| crystal | space group | system | experiment | theory | remark | result |
|---|---|---|---|---|---|---|
| YNbSe₄ | C2/c, monoclinic | under biaxial strain of +1% in the (010) plane | - | GGA-PBEsol | - | density of electronic states g(E) within roughly 0.4 eV on either side of the Fermi level 0.171 states/eV per atom; E_strain 1.730 meV atom⁻¹; average in-plane stress (tensile positive) 1.159 GPa |
| lutetium(III) selenide | C2/c, monoclinic | - | - | r2SCAN-L | - | calculated electronic band gap 1.5 eV |
| Nb₄Ru₂Mo₃ | P-3m1, trigonal | - | - | HSE06 | - | density of electronic states g(E) within roughly 0.2 eV on either side of the Fermi level 0.469 states/eV per atom |
| YAgGa | P6₃/mmc, hexagonal | - | - | PET-OMAD-S (machine-learned potential) | - | formation energy -0.5 eV per atom |
| beta-lead(IV) oxide | P4₂/mnm, tetragonal | [100] axis strained uniaxially by +1.5% | unstrained PbO2 (P42/mnm): volume = 13.88 Å³/atom (diffraction) | SOGGA | doubtful: the cells may differ in a second way, such as a distortion that only some of them made, so their differences needn't come from the stated change | cell volume per atom 14 Å^3/atom |
| YTiAl | P4/nmm, tetragonal | in the unit cell of YHfAl | - | r²SCAN | - | density of electronic states g(E) within roughly 0.2 eV on either side of the Fermi level 1.175 states/eV per atom; unscreened plasma energy averaged over polarisation directions 2.424 eV; in-plane Drude plasma frequency 2.556 eV; ħω_p,c 2.138 eV; directionally averaged resistivity–mean free path product 21.21 10⁻¹⁶ Ω m²; basal-plane resistivity scaling figure of merit (ρ_0λ) 19.96 10⁻¹⁶ Ω m² |
| Na₃ScP₂O₈ | C2/m, monoclinic | - | - | mTASK | doubtful | electron band mass 3.70 m₀ |
| V₂Rh₂ZnIn | P4mm, tetragonal | - | - | HSE06 | - | highest Γ-point phonon frequency of the simulation cell 341.1 cm⁻¹ |